Computed values

## hexagonal ScAlB4 [P6/mmm]
r2SCAN results
ρ(300 K) for 8 nm × 8 nm wire from r2SCAN: 13.8 uOhm cm

## Ga(NH3)2Cl3 [C2/m]
r2SCAN+D4 results
ΔE_f: -0.8 eV per atom

## KIBr2 [P4/mmm]
r2SCAN+rVV10 results
crystal density: 3.46 g/cc
decomposition energy ΔE_d (compound minus competing phases): 61 meV per atom
crystal binding energy relative to isolated atoms: 2.33 eV per atom

## tetragonal BaSrNb2O6 [P4/mmm]
r2SCAN results
spectral reflectance at 633 nm: 80 %
imaginary part of the interband dielectric function averaged over 800–2500 nm: 0.4
volume-normalized absorption cross-section of a small spherical particle in water, averaged over λ = 700–1350 nm: 52.9 μm² per μm³
volume-normalized absorption cross-section of a small spherical particle in water, averaged over λ = 400–700 nm: 11.0 μm² per μm³

## hexagonal Ta3SeI7 [P6_3mc]
rev-vdW-DF2 results
ΔE_f: -0.5 eV per atom

## trigonal RbSn2F3 [P-3m1]
r2SCAN+rVV10 results
total magnetic moment per atom: 0.0 μ_B/atom

## MgPt2In [Fm-3m], wavelength: 633, thickness: 10
PBEsol results
lowest plasma energy ħω_p over all polarisations: 7.63 eV
middle principal plasma frequency normalised by the highest: 1
spectral reflectance at 633 nm: 56 %
−ε′/ε″ (633 nm): 0.59
L*: 75
a* value: 5

## Ba3Ga2N4 [Pnna]
r2SCAN results
static ε_r: 28

## α-LiSiON
r2SCAN+D4 results
ΔE_f: -2.1 eV per atom

## tetragonal CeTcPN [P4/nmm]
r2SCAN results
ΔE_f: -1.2 eV per atom

## rhombohedral NH3OF4 [R3m]
r2SCAN+rVV10 results
ΔE_f: -1.3 eV per atom

## monoclinic Th2Zr3Si4 [P2_1/c]
r2SCAN results
average volume per atom: 21 Å^3/atom

## Hg3Se2Cl2 [I213]
r2SCAN results
total magnetic moment per atom: 0.0 μ_B/atom

## tetragonal Y2Mg2Ru [I4/mmm]
r2SCAN+rVV10 results
free-carrier plasma frequency along the direction where it is highest: 5.14 eV
plasma frequency anisotropy (ω_p,max − ω_p,min): 0.97 eV

## orthorhombic Sr2InN [Cmcm]
r2SCAN, from the optical spectrum results
conduction-electron plasma energy: 2.57 eV

## NaI3Br3 [Cm]
r2SCAN+rVV10 results
total magnetic moment per atom: 0.0 μ_B/atom

## MnSbSe2I [C2/m]
HSE06 results
calculated smallest valence-to-conduction band separation at the same k-point: 1.91 eV

## RbSbB2O6 [Cc]
r2SCAN results
average volume per atom: 13 Å^3/atom
observed: volume = 12.67 Å³/atom (293 K, diffraction)

## tetragonal CsBaLaF6 [I4mm]
r2SCAN, of the electrons alone, at long wavelengths results
refr. index: 1.522
optical birefringence: 0.020

## hexagonal HfBeB [P-6m2]
r2SCAN results
calculated band-gap energy: 0.0 eV

## rhombohedral Bi2OTe2 [R-3m]
r2SCAN+rVV10 results
average volume per atom: 28 Å^3/atom

## tetragonal Y4Cu2O9 [I-42m], spin polarisation off
r2SCAN+rVV10 results
average volume per atom: 14 Å^3/atom

## CaGeN2 [I-42d]
r2SCAN results
electron Fröhlich coupling constant α: 1.05
large electron polaron binding energy: 68.3 meV
Fröhlich coupling constant for holes: 1.83
large-polaron binding energy E_p (holes): 123.7 meV
electronic dielectric constant used for the polaron calculation: 5.19
zero-frequency permittivity ε(0) used in polaron modelling: 14.7

## Li2RhIr [Pnma]
r2SCAN+rVV10 results
average volume per atom: 13 Å^3/atom